Simulation summary

PtSSe (space group R-3m)
functional: rVV10
volume: 21.1 Å³/atom

Mg2HfZrRh4 (space group P4/mmm)
functional: HSE06
calculated band gap: 0.00 eV

ordered Ge0.375Si0.625C (space group P3m1)
functional: PBEsol
static dielectric constant: 10.7

BaCuAg (space group Amm2)
functional: rVV10
density of states within about 0.4 eV of the Fermi level: 0.442 states/eV per atom

BaZnO2 (space group P3121), -3.6% uniaxial strain along [0001]
functional: EV93
mean electronic relative permittivity: 3.974
long-wavelength refractive index (mean over directions): 1.994
birefringence (extraordinary less ordinary index): 0.000

ordered Mo0.5W0.5Te2 (space group Pmm2)
functional: rVV10
highest zone-centre vibration of the computed cell: 264.0 cm⁻¹
energy of mixing from MoTe2 and WTe2 in the P-6m2 structure: -1.393 meV/atom

monoclinic HfO2 (space group P21/c), +2% uniaxial strain along [001]
functional: HSE12
calculated band gap: 6.20 eV
experiment: unstrained HfO2 (monoclinic, P21/c): band gap = 5.8 eV

BaSrPdAg (space group Amm2)
functional: vdW-DF-cx
formation energy: -0.45 eV/atom

W5MoN6 (space group P-62m)
functional: PBEsol+DMFT
largest lasting moment of a d shell in the paramagnet: 0.120 μB
largest instantaneous moment of a d shell: 1.714 μB
mass enhancement of the quasiparticles: 1.032

SrCa2As2 (space group P-3m1), -2.4% biaxial strain in the (0001) plane
functional: r2SCAN
static dielectric constant: 12.5

Hf2MnRh (space group P4/mmm)
functional: PET-OMat-S (machine-learned potential)
formation energy: -0.61 eV/atom

Cu2MnTiS2Se2 (space group Fmm2)
functional: r2SCAN+rVV10
remark: not the ground state
formation energy: -0.86 eV/atom

ordered Ga0.25Al0.25In0.5P0.25As0.75 (space group Pmm2)
functional: r2SCAN+D3(BJ)
calculated band gap: 0.93 eV

ordered In0.25Al0.75P (space group Amm2), at 6 GPa
functional: DSH
calculated band gap: 2.03 eV

ZrTiAg2Cu2In2 (space group P-4m2), on the lattice of ZrTiPd2Cu2In2
functional: r2SCAN
mean distance to the nearest neighbour: 2.752 Å
mean distance from the Ag site to its 14 nearest neighbours: 2.958 Å

Au3AsTe4 (space group I-42m)
functional: HSE06
volume: 30.5 Å³/atom

CdV4GaC2 (space group P-6m2)
functional: PBEsol
lowest optical phonon at the zone centre (negative if imaginary): 76.38 cm⁻¹
resistivity from phonons at 300 K (in the basal plane): 25.27 μΩ cm
resistivity from phonons at 300 K (along c): 98.26 μΩ cm
electron-phonon coupling constant λ: 0.244
electrons' mean free path at 300 K: 7.610 nm

BaPt3 (space group R-3m)
functional: PBEsol
lowest optical phonon at the zone centre (negative if imaginary): 25.68 cm⁻¹
resistivity from phonons at 300 K (in the basal plane): 10.00 μΩ cm
resistivity from phonons at 300 K (along c): 155.5 μΩ cm
electron-phonon coupling constant λ: 0.347
electrons' mean free path at 300 K: 10.09 nm

CaVZnF6 (space group P312), +1.2% biaxial strain in the (0001) plane
functional: r2SCAN
lowest optical phonon at the zone centre (negative if imaginary): 113.1 cm⁻¹

AgCu2Al2 (space group Cm)
functional: HSE06
calculated band gap: 0.00 eV

MoRuNiAl (space group F-43m), on the lattice of TiRuNiAl
functional: r2SCAN+rVV10
net magnetic moment: 0.32 μB/atom

AuCuSi (space group F-43m)
functional: HISS+SOC
density of states within about 0.2 eV of the Fermi level: 0.290 states/eV per atom
mean Fermi velocity: 13.48 10⁵ m/s

rhombohedral graphite (C) (space group R-3m), -1.2% biaxial strain in the (0001) plane
functional: r2SCAN+rVV10
lattice constant a: 2.428 Å
lattice constant c: 9.966 Å
density: 2.352 g/cm³
mean distance to the nearest neighbour: 1.402 Å
shortest distance from C to its first shell of neighbours: 1.402 Å
longest distance from C to its first shell of neighbours: 1.402 Å
experiment: unstrained C (phase not stated): density = 3.52 g/cm³ (denser of two forms listed); unstrained C (β-graphite (rhombohedral, 3R), R-3m): a = 2.456, c = 10.044 Å

LaCuGaAl2 (space group Imm2), on the lattice of LaPdGaAl2
functional: MS2
density of states within about 0.2 eV of the Fermi level: 0.291 states/eV per atom

ordered Cs0.5KRb0.5AuP (space group Pm), +1% biaxial strain in the (001) plane
functional: LDA
calculated smallest direct gap: 0.833 eV

Ru2PtNi (space group Cmmm), +1.6% biaxial strain in the (100) plane
functional: PBEsol
density of states within about 0.2 eV of the Fermi level: 1.526 states/eV per atom
mean Fermi velocity: 3.450 10⁵ m/s
Drude plasma energy (mean over directions): 7.410 eV
resistivity times mean free path, ρλ (mean over directions): 4.224 10⁻¹⁶ Ω m²
energy relative to the unstrained cell: 9.792 meV/atom
mean in-plane stress, positive in tension: 7.234 GPa

zinc-blende ZnS (space group F-43m), +2% uniaxial strain along [001]
functional: r2SCAN+D4
remark: without LO-TO splitting
highest zone-center phonon frequency: 279 cm-1
experiment: unstrained ZnS (F-43m): highest zone-centre phonon = 276.9 cm⁻¹ (inelastic neutron scattering at room temperature)

Na2CaHfTe4 (space group P2/m), at 6 GPa
functional: PBEsol
calculated band gap: 0.00 eV

V6MoW3 (space group Amm2)
functional: r2SCAN
density: 11.16 g/cm³
mean distance to the nearest neighbour: 2.632 Å
lattice constant a: 4.325 Å
lattice constant b: 4.333 Å
lattice constant c: 15.13 Å
mean distance from the V site to its first shell of neighbours: 2.775 Å

BiSbTe5 (space group Cm), -3% uniaxial strain along [010]
functional: mTASK
calculated band gap: 1.07 eV

Rb2Na2HgP2 (space group R-3m)
functional: HSE06
calculated band gap: 1.51 eV

BiScO2S (space group P4mm)
functional: BEEF-vdW
remark: without LO-TO splitting
highest zone-center phonon frequency: 505 cm-1